Calculated properties

Formula	Space group	System	Functional	Remark	Result	expt.
antifluorite K2Se	-	-	r²SCAN	-	atomic volume 37.8 Å³/atom	volume 37.69 Å³/atom (diffraction)
AuCu3-type YIn3	Pm-3m	-	GGA-PBE	doubtful	DOS within ~0.2 eV of E_F 0.465 states/eV per atom	-
B2AsSb	P-4m2	-2.25% biaxial strain in the (001) plane	PBE0	-	calculated VBM–CBM gap 1.83 eV	-
hcp Ag	#194	+1% uniaxial deformation along [1-100]	GGA-PBEsol	-	average transverse strain -0.356 %	-
In2AlP2As	I-4m2	-	GGA-PBEsol	-	volumetric mass density 4.456 g/cc; average nearest-neighbour interatomic distance 2.484 Å; lattice parameter a 4.104 Å; c lattice constant 17.41 Å; average distance from the Al site to its 4 nearest neighbors 2.405 Å	-
Ni2TlS2	#139	-	GGA-PBEsol	-	DOS within ~0.2 eV of E_F 0.881 states/eV per atom; modulus of rigidity (Hill average) 20.25 GPa; Young's modulus (Voigt–Reuss–Hill average) 54.35 GPa; C11 96.93 GPa; C12 49.76 GPa; C13 42.91 GPa	-
TaVC	#156	-	GGA-PBEsol	without LO-TO splitting	maximum zone-center phonon frequency (no LO-TO splitting) 670 cm-1	-
half-Heusler LuNiSb	-	-	GGA-PBEsol	without LO-TO splitting	maximum zone-center phonon frequency (no LO-TO splitting) 196 cm-1	-
Si2N2O	#36	+2% uniaxial deformation along [010]	GGA-PBEsol	-	lowest q = 0 optical phonon frequency ν_opt (minus sign if imaginary) 167.8 cm-1; average lattice thermal conductivity at 300 K 74.78 W/(m K); average lattice thermal conductivity of the isotopically pure crystal at 300 K 75.90 W/(m K)	-
Sr2ZnN2	#139	under 5 GPa pressure	GGA-PBEsol	-	atomic volume 17.5 Å³/atom	Sr2ZnN2 (I4/mmm) at ambient pressure: volume 19.24 Å³/atom (diffraction)
rock-salt TiN	Fm-3m	+1% biaxial strain in the (110) plane	SevenNet-0 (machine-learned potential)	-	atomic volume 9.7 Å³/atom	unstrained TiN (Fm-3m): volume 9.49 Å³/atom (diffraction)
SrAg2Ge2	I4/mmm	-	LDA	-	formation energy -0.41 eV atom⁻¹	-
YScGa2N4	#99	-	GGA-PBE	-	calculated VBM–CBM gap 0.48 eV	-
Ga2AlAs2Sb	#119	-	MACE-MPA-0 (machine-learned potential)	without LO-TO splitting	maximum zone-center phonon frequency (no LO-TO splitting) 327 cm-1	-
zinc blende BeTe	-	(001) biaxial strain, ε = +1.6%	PBEsol+D3	-	ΔE vs. the undeformed cell 3.408 meV atom⁻¹; average in-plane stress (tensile positive) 1.580 GPa	-
Ti2RuAl	P4/mmm	-	LDA	-	DOS within ~0.2 eV of E_F 0.941 states/eV per atom; average band velocity magnitude at E_F 2.300 10⁵ m/s	-